[the Boltzmann equation for a metal (on r²SCAN's electron-phonon coupling, with PBEsol's spin-orbit correction)] HfZr4N5 in I4/m, no. 87: mean free path of electrons at 300 K in r2SCAN, with any correction for spin-orbit coupling = 4.6 nm, phonon-limited resistivity at 300 K = 17.38 μΩ cm, resistivity at 300 K of a square wire 8 nm wide in r2SCAN, with any correction for spin-orbit coupling = 21.7 μΩ cm, Drude lifetime of the electrons at 300 K in r2SCAN, with any correction for spin-orbit coupling = 4.5 fs, ratio of the highest to the lowest resistivity by direction in r2SCAN, with any correction for spin-orbit coupling = 1.19, phonon-limited resistivity at 300 K along the best direction in r2SCAN, with any correction for spin-orbit coupling = 15.52 μΩ cm
[r²SCAN+rVV10] ZnInON in Pca21, no. 29: volume = 14 Å³/atom
[r²SCAN] Ti4AlC2 in Cmcm, no. 63: shear modulus = 115.9 GPa, Young's modulus = 283 GPa
[HSE] scheelite-type barium molybdate in I41/a, no. 88: volume = 17 Å³/atom [experiment: volume = 16.67 Å³/atom (298 K, diffraction)]
[r²SCAN] Ni2ZnAl in Fm-3m, no. 225: shear modulus = 53 GPa, Young's modulus = 144 GPa
[r²SCAN] CsAg5Te4 in P2/c, no. 13: volume = 30 Å³/atom
[r²SCAN+rVV10] BaSeO4 in Pnma (remark: with a line 74% as strong at 331 cm⁻¹): strongest Raman line between 120 and 400 cm⁻¹ = 345 cm⁻¹
[r²SCAN] FeSi4P4 in P1, no. 1: formation energy = -0.3 eV/atom
[HSE06 with independent particles] magnesium metaborate in C2/c, no. 15: Abbe number on HSE06's bands = 109.9, electronic permittivity by independent particles on HSE06's bands = 2.73, absorption coefficient at 193 nm on HSE06's bands = 0 per μm
[a fit to the RPA's screening (on r²SCAN's bands)] Li2ZnSnS4 in Pmn21, no. 31: inverse range of the screening = 1.21 Å⁻¹
[r²SCAN] Tb2SnS5 in Pbam, no. 55: lattice thermal conductivity along a at 300 K by the Boltzmann equation in r2SCAN = 2.61 W/(m K), lattice thermal conductivity along b at 300 K by the Boltzmann equation in r2SCAN = 3.60 W/(m K), lattice thermal conductivity along c at 300 K by the Boltzmann equation in r2SCAN = 4.75 W/(m K), free path beyond which half of the heat is carried at 300 K by the Boltzmann equation in r2SCAN = 29.6 nm, mean lattice thermal conductivity with one isotope of each element at 300 K by the Boltzmann equation in r2SCAN = 3.68 W/(m K), share of the heat-carrying phonons' scattering that is by four-phonon collisions at 300 K by the Boltzmann equation in r2SCAN = 4.9 %
[r²SCAN+DMFT at 600 K with no U on the anions] Ti3N in R-3c, no. 167: weight of the conductivity under 0.5 eV by DMFT, as a share of the bands' = 93 %, daylight transmittance of a metal's 10 nm film by DMFT = 25 %, solar absorptance of a flat surface by DMFT = 45.2 %, absorption coefficient at 5000 nm by DMFT = 22.1 per μm, reflectance at 5000 nm by DMFT = 82 %, paramagnet's gap in DMFT's optics = 0.0 eV